First-principles data

formula  space group  system  theory  remark  result  measured
BaB₂S₄  Cc  neutral boron on the sulfur site (B_S) (site 1 of 4), 28-atom cell, chemical potentials of the pure elements  DFT-PBE  doubtful: it includes the strain energy of another functional's geometry  E_form 3.46 eV  -
MgAgSb (magnesium silver antimonide)  I4̄m2  neutral missing magnesium atom (V_Mg), biaxially strained by +1.2% in the (001) plane, cell of 24 atoms  DFT-PBEsol  -  density of electronic states g(E) within roughly 0.4 eV on either side of the Fermi level 0.222 states/eV per atom  -
ordered YSc₁.₅In₀.₅N₃  Cm  -  DFT-PBEsol  -  CBM effective mass 0.34 m_e  -
BeZn₃S₃Se(112̄0) surface  P3m1  t_film = 5.6 Å  PBE+D3(BJ)  doubtful: it includes the strain energy of another functional's geometry  E_surf 0.57 J m⁻²  -
O3-type sodium chromium disulfide  -  substitutional cobalt on the chromium site (Co_Cr), substitution level 1/7  DFT-PBEsol  -  lattice parameter a 3.515 Å; cell length c 19.23 Å; average distance from the impurity site to the 6 nearest atoms 2.294 Å; change in average atomic volume -1.437 %  -
TiGeSi(001) surface  P2/c  t_film = 12.1 Å  DFT-PBE  -  E_vac − E_F 4.65 eV  -
Bi₃Se₂S  P3̄m1  -  MACE-MPA-0 (machine-learned potential)  without LO-TO splitting  highest Γ-point phonon frequency 150 cm^-1  -
intermetallic AuZr₂  I4/mmm  -  SevenNet-l3i5 (machine-learned potential)  -  average volume per atom 21.5 A^3/atom  volume 20.52 Å³/atom (diffraction)
intermetallic CaMg₂Bi₂  P3̄m1  -  PW91  -  calculated band gap 0.58 eV  -
RuRhGa2  Fm-3m  (110) surface, 8.5 Å film  DFT-PBEsol  -  average distance from each atom to its closest neighbor 2.547 Å; film thickness t from the outermost nuclear positions 6.519 Å; smallest interatomic separation 2.517 Å  -
Re (rhenium)  P6₃/mmc  -  WC  -  average volume per atom 14.6 A^3/atom  -
antifluorite Li2Se  Fm-3m  (110) surface, 17.0 Å film  MS2  -  EA 1.83 eV  -
intermetallic Pd₅Cu₂(100) surface  C2/m  t_film = 5.5 Å  DFT (LDA)  -  E_vac − E_F 5.19 eV  -
WNbVMoO10  Pmm2  -  DFT-PBEsol  -  average volume per atom 13.5 A^3/atom  -
skippenite (Bi2Se2Te)  R-3m  sheet, 1 layer  PBEsol+D3(BJ)  -  EA 4.59 eV  -
AsPS3  P21/c  -  PBE+D3(BJ)  -  average volume per atom 21.7 A^3/atom  -
yttrium scandium indium nitride Y₂Sc₂InN₅  R3m  substitutional silicon on the nitrogen site (Si_N) (site 3 of 5), substitution level 1/15  DFT (LDA)  doubtful  net μ_spin per cell 0.000 μB; maximum atom-resolved spin moment 0.000 μB  -
chalcopyrite CdGeP2  I-42d  (110) surface, 8.1 Å film  HSE06@PBE  -  calculated minimum vertical band gap 1.714 eV  bulk CdGeP2 (I-42d): band gap 1.8 eV
SnGeSi(010) surface  Cm  H-terminated 8.4 Å slab  DFT-PBE  -  EA 3.57 eV  -
CdZn₂S₂Se(100) surface  I4̄m2  t_film = 9.9 Å  DFT-PBEsol  -  ionisation energy 5.77 eV  -
ordered Ge₀.₂₅Si₀.₇₅  P3m1  substitutional indium on the silicon site (In_Si) (site 8 of 12), substitution level 1/48  DFT-PBEsol  doubtful: the moment doesn't fit the electron count, so bands are partly filled on this k-mesh  calculated energy gap between occupied and unoccupied states 0.000 eV  -
ordered CdTe₀.₅S₀.₅  Cm  -  DFT (LDA)  doubtful: it includes the strain energy of another functional's geometry  alloy formation enthalpy from the P63mc parent compounds CdS and CdTe 19.00 meV/atom  -
cesium rubidium sulfide CsRbS₃  Cmc2₁  -  DFT-r2SCAN  -  average volume per atom 32.7 A^3/atom  -
tungsten cobalt platinum phosphide W₂CoPtP₂  Pmn2₁  (100) slab, t_film = 7.9 Å  DFT-PBEsol  -  E_vac − E_F 5.12 eV  -
Nb₂CN  P3̄m1  substitutional tantalum on the niobium site (Ta_Nb), 1-in-18 doping, with +2% equibiaxial strain parallel to (0001)  DFT-PBEsol  -  lattice parameter a 3.073 Å; cell length c 5.369 Å; average distance from the impurity site to the 6 nearest atoms 2.216 Å; change in average atomic volume 0.021 %  -
phenacite-type germanium nitride  -  -  PBEsol+D3(BJ)  -  calculated band gap 1.81 eV  -
Cd3Zn2S3TeSe  P1  -  PET-OMAD-S (machine-learned potential)  -  incompressibility 58 GPa  -
ZrPt₂Se₃Te₃  Cm  two-dimensional structure, 1 monolayer  r2SCAN+D3(BJ)  -  E_form -0.59 eV atom⁻¹  -
CsRbKCrF₆  F4̄3m  -  DFT-r2SCAN  -  average volume per atom 17.6 A^3/atom  -
ordered AlSb₀.₅As₀.₅  P4̄m2  -  DFT-PBE  doubtful: the k-mesh, or the interpolation on it, may be too coarse  static dielectric constant κ 13.2  -
MnP-type chromium phosphide(001) surface  Pnma  t_film = 8.8 Å  DFT (LDA)  doubtful: it includes the strain energy of another functional's geometry  E_surf 2.92 J m⁻²  -
ordered K₀.₈Na₀.₂Cl(001) surface  I4/m  t_film = 6.1 Å  DFT-PBEsol  -  ionisation energy 6.27 eV  -